Simulation summary

Calculations on rock-salt LaN (space group Fm-3m) with vdW-DF-cx yield an energy of formation of -1.46 eV per atom. As measured, LaN (Fm-3m) has a formation enthalpy of -72 kcal/mol (298 K).

With r²SCANh, we obtain for PbTlI3 (space group Cmcm) a volume of 42.3 Å³ per atom. When it is measured, the volume is 40.81 Å³/atom (diffraction).

With vdW-DF-cx, we obtain for Heusler SnVFe2 (remark: in its own antiferromagnetic order) a net moment of 0.00 μB per atom.

With revPBE, we obtain for CuCdSe2O6 (space group P21/c) (remark: it relaxed far from the starting structure) a spin moment of Cu of 0.59 μB.

With rev-vdW-DF2, we obtain for Al2Co3Si3O12 (space group Ia-3d) a bulk modulus of 174 GPa.

Calculations on LiH3Se2O6 (space group Pc) with r²SCAN0 yield a calculated least direct gap of 7.14 eV. As measured, LiH3Se2O6 (Pc) has an optical gap of 4.9 eV (single crystal, 293 K, optical absorption edge).

Calculations on hexagonal Na3Sb with r²SCANh yield a lattice constant a of 5.328 Å and a lattice constant c of 9.473 Å. In experiments on it, a = 5.366 Å.

With r²SCAN+D3, we obtain for ZrGeTe4 (space group Cmc21) a lattice constant a of 4.004 Å, a lattice constant b of 16.181 Å and a lattice constant c of 11.063 Å. Measurements on it find a = 3.979, b = 15.93, c = 10.996 Å (150 K, diffraction, on the paper's own axes).